Ni₆Pd₂Fe [C2/m]; vdW-DF-cx; density of electronic states g(E) within roughly 0.2 eV on either side of the Fermi level: 1.178 states/eV per atom; spin polarization ratio near the Fermi energy: -71.43 %; largest atomic spin magnetic moment: 2.877 μB
(110)-oriented NiAuSb surface [F-43m], 10.6-Å-thick slab; r²SCAN+rVV10 (remark: doubtful); density of electronic states g(E) within roughly 0.2 eV on either side of the Fermi level: 0.603 states/eV per atom
(110)-oriented Sn₄Au surface [I4₁/a], 8.8-Å-thick slab; LDA; density of electronic states g(E) within roughly 0.2 eV on either side of the Fermi level: 0.434 states/eV per atom
Sn₄AuPt₂, (0001)-oriented film, thickness t ≈ 9 Å (ordered-cell indices); HSE06; density of electronic states g(E) within roughly 0.2 eV on either side of the Fermi level: 0.497 states/eV per atom
(001)-oriented GaY₂Te surface [Cmcm], 4.1-Å-thick slab; LDA; density of electronic states g(E) within roughly 0.2 eV on either side of the Fermi level: 0.731 states/eV per atom
(100)-oriented Cr₅W surface [C2/m], 8.6-Å-thick slab; r²SCAN+rVV10; density of electronic states g(E) within roughly 0.2 eV on either side of the Fermi level: 0.837 states/eV per atom
(11-20)-oriented LaMg₂As₂ surface [P-3m1], 10.9-Å-thick slab; r²SCAN+SOC; density of electronic states g(E) within roughly 0.2 eV on either side of the Fermi level: 0.394 states/eV per atom
CeC₂ (cerium dicarbide), (110)-oriented film, around 10 angstroms thick, outermost cerium swapped out for calcium; PBEsol; density of electronic states g(E) within roughly 0.2 eV on either side of the Fermi level: 0.967 states/eV per atom; spin polarization ratio near the Fermi energy: 33.71 %; largest atomic spin magnetic moment: 0.278 μB
(101)-oriented Co₄LaCaGe₄ surface [P4/mmm], 11.1-Å-thick slab; r²SCAN+rVV10; density of electronic states g(E) within roughly 0.2 eV on either side of the Fermi level: 0.570 states/eV per atom
AgGeSiP3 [Cm], (010) surface, 5.6 Å film; PBEsol; density of electronic states g(E) within roughly 0.2 eV on either side of the Fermi level: 0.370 states/eV per atom
SrN (strontium mononitride) [C2/m], (010) facet, 9.3-Å-thick slab; r2SCAN; density of electronic states g(E) within roughly 0.2 eV on either side of the Fermi level: 0.479 states/eV per atom
RuSc₂GeSi [C2/m]; r2SCAN; density of electronic states g(E) within roughly 0.2 eV on either side of the Fermi level: 0.500 states/eV per atom
(100)-oriented CuYbAs₂ surface [P4/nmm], 7.8-Å-thick slab; PBEsol; density of electronic states g(E) within roughly 0.2 eV on either side of the Fermi level: 1.483 states/eV per atom
SnZrSe₄ [C2/m], two-dimensional (2D) nanosheet, 1L; LDA; density of electronic states g(E) within roughly 0.2 eV on either side of the Fermi level: 0.226 states/eV per atom
OsAl [Pm-3m], (110) surface, 8.5 Å film; EV93; density of electronic states g(E) within roughly 0.2 eV on either side of the Fermi level: 0.867 states/eV per atom
RhBi4 [P4/nbm], (110) surface, 13.3 Å film; PBEsol (remark: doubtful); density of electronic states g(E) within roughly 0.2 eV on either side of the Fermi level: 0.479 states/eV per atom
(10-10)-oriented Al₅Ga surface [P-3m1], 4.9-Å-thick slab; r2SCAN; density of electronic states g(E) within roughly 0.2 eV on either side of the Fermi level: 0.472 states/eV per atom
(110)-oriented In₄Eu surface [C2/m], 8.8-Å-thick slab; HSE06; density of electronic states g(E) within roughly 0.2 eV on either side of the Fermi level: 0.379 states/eV per atom; spin polarization ratio near the Fermi energy: -2.70 %; largest atomic spin magnetic moment: 7.033 μB
NiAuSnSb, (11-20) film, about 10 Å thick (on the ordered crystal's own axes), with Pb for the outermost Sn; rev-vdW-DF2; density of electronic states g(E) within roughly 0.2 eV on either side of the Fermi level: 0.529 states/eV per atom
PdRhLa₂Ge₄ [Amm2]; HISS; density of electronic states g(E) within roughly 0.2 eV on either side of the Fermi level: 0.370 states/eV per atom
(100)-oriented BiZrHf surface [Pnma], 11.2-Å-thick slab; HISS+SOC; density of electronic states g(E) within roughly 0.2 eV on either side of the Fermi level: 0.675 states/eV per atom
L12 Fe3Pt [Pm-3m]; PBEsol; density of electronic states g(E) within roughly 0.2 eV on either side of the Fermi level: 1.181 states/eV per atom; average band velocity magnitude at EF: 2.950 10⁵ m/s; spin polarization ratio near the Fermi energy: -31.49 %; largest atomic spin magnetic moment: 2.556 μB; vs measured: ordered moment 2.7 μB (for Fe)
(100)-oriented VNb₂HfC₄ surface [I4/mmm], 11.1-Å-thick slab; optPBE-vdW; density of electronic states g(E) within roughly 0.2 eV on either side of the Fermi level: 0.461 states/eV per atom
K3WS4 [I-43m]; WC; density of electronic states g(E) within roughly 0.2 eV on either side of the Fermi level: 0.651 states/eV per atom
(111)-oriented TaRb₂Cl₆ surface [Fm-3m], 11.5-Å-thick slab; PBEsol; density of electronic states g(E) within roughly 0.2 eV on either side of the Fermi level: 1.075 states/eV per atom
SnPdSe₃ [P2₁/m], two-dimensional (2D) nanosheet, 1L; v2-sregTM (remark: doubtful: the k-mesh, or the interpolation on it, may be too coarse); density of electronic states g(E) within roughly 0.2 eV on either side of the Fermi level: 0.378 states/eV per atom
body-centered tetragonal elemental gallium; LDA; density of electronic states g(E) within roughly 0.2 eV on either side of the Fermi level: 0.356 states/eV per atom; average band velocity magnitude at EF: 17.09 10⁵ m/s
La2AgSn2 [P4/mbm]; r2SCAN; density of electronic states g(E) within roughly 0.2 eV on either side of the Fermi level: 0.585 states/eV per atom
AlNiSc₂ [P4/mmm]; r2SCAN; density of electronic states g(E) within roughly 0.2 eV on either side of the Fermi level: 0.556 states/eV per atom; average band velocity magnitude at EF: 3.974 10⁵ m/s
(010)-oriented Ag₂AsSe₃ surface [Imm2], 12.0-Å-thick slab; BLYP; density of electronic states g(E) within roughly 0.2 eV on either side of the Fermi level: 0.441 states/eV per atom
Cu₄PdPt₄ [I4/mmm]; r²SCAN+SOC; density of electronic states g(E) within roughly 0.2 eV on either side of the Fermi level: 0.628 states/eV per atom
(010)-oriented La₆P₅S surface [C2/m], 18.9-Å-thick slab; HSE03; density of electronic states g(E) within roughly 0.2 eV on either side of the Fermi level: 0.229 states/eV per atom